WGe2 (No. 139) was studied in PBEsol, where its mean density of states in a window of roughly ±0.4 eV centred on EF equals 0.272 states/eV per atom and its highest Γ-point phonon frequency of the simulation cell equals 270.2 cm^-1.
Within optB88-vdW, HfZr3Pt2 (No. 99) is found to have a formation energy from the elements of -0.79 eV atom⁻¹.
SrPbO3 (No. 12) was studied in PBEsol, where its electron effective mass equals 0.31 m₀.
TaV2 (No. 139) was studied in r2SCAN+SOC, where its volume per atom equals 14.9 Å^3/atom. When TaV2 (Fd-3m) is measured, the volume is 15.29 Å³/atom (diffraction).
ScAlN2 (No. 166) (+6.75% shear strain between [1-100] and [11-20]) was studied in MACE-MPA-0 (machine-learned potential), where its ΔE vs. the undeformed cell equals 22.05 meV per atom and its τ equals 10.41 GPa.
Fr6O2IBr (No. 187) was studied in PBEsol, where its formation energy from the elements equals -1.32 eV atom⁻¹.
Within r²SCAN, InGaAl2P4 (Pmm2) is found to have a volume per atom of 21.6 Å^3/atom.
Ba3S2Se (No. 164) was studied in PBEsol (remark: without LO-TO splitting), where its highest Γ-point phonon frequency equals 227 cm^-1.
Within r²SCAN, NbNi2Si2 (No. 69) is found to have a calculated Eg of 0.00 eV.
Within HSE06, YAlCO (No. 166) is found to have a calculated minimum direct energy gap of 2.008 eV.
CaEu5Zn4Ga2 (No. 139) was studied in r²SCAN, where its volume per atom equals 25.7 Å^3/atom.
Ti3Pd2Zn (No. 99) was studied in MGGAC, where its mean density of states in a window of roughly ±0.2 eV centred on EF equals 0.650 states/eV per atom, its spin polarisation of the electronic states near the Fermi level equals 4.77 % and its largest local magnetic moment (spin contribution) equals 0.724 μB.
LaLiO2 (P63/mmc) was studied in PBEsol, where its total (electronic + ionic) dielectric constant equals 14.4.
TiAgAl (No. 71) was studied in r²SCAN, where its formation energy from the elements equals -0.16 eV atom⁻¹.
Within LDA, NaZn2AlSe3S (No. 8) (remark: doubtful) is found to have a hole effective mass (harmonic mean over directions) of 0.397 m₀.
Pb3GeSn2 (P3m1) was studied in HSE06, where its lowest zone-centre optic mode frequency (negative when imaginary) equals 23.95 cm^-1.
Within LDA+U, YFeB2O6 (R-3) (remark: not the ground state) is found to have a magnetic moment of 0.50 μB/atom.
Within HISS, Ca2PtSn (No. 123) is found to have a calculated Eg of 0.00 eV.
Within r²SCAN, CsRbAu2F8 (Imm2) (remark: doubtful: two programs disagree under PBEsol) is found to have a mean nearest-neighbor separation of 2.090 Å and a lattice parameter along the a axis of 5.321 Å.
V3PtN (Pm-3m) was studied in LDA, where its mean density of states in a window of roughly ±0.2 eV centred on EF equals 0.938 states/eV per atom.
Y2Ir2In (No. 71) (+1.5% biaxial strain in the (100) plane) was studied in PET-OMAD-S (machine-learned potential), where its volume per atom equals 21.3 Å^3/atom.
Within rVV10, Sn4Se3S3 (No. 10) is found to have a volume per atom of 25.6 Å^3/atom.
Al4AsSb3 (I-42m) was studied in PBEsol, where its bulk modulus B0 equals 58 GPa.
Within vdW-DF2, Na2HgSnCl6 (No. 146) is found to have a calculated Eg of 1.68 eV.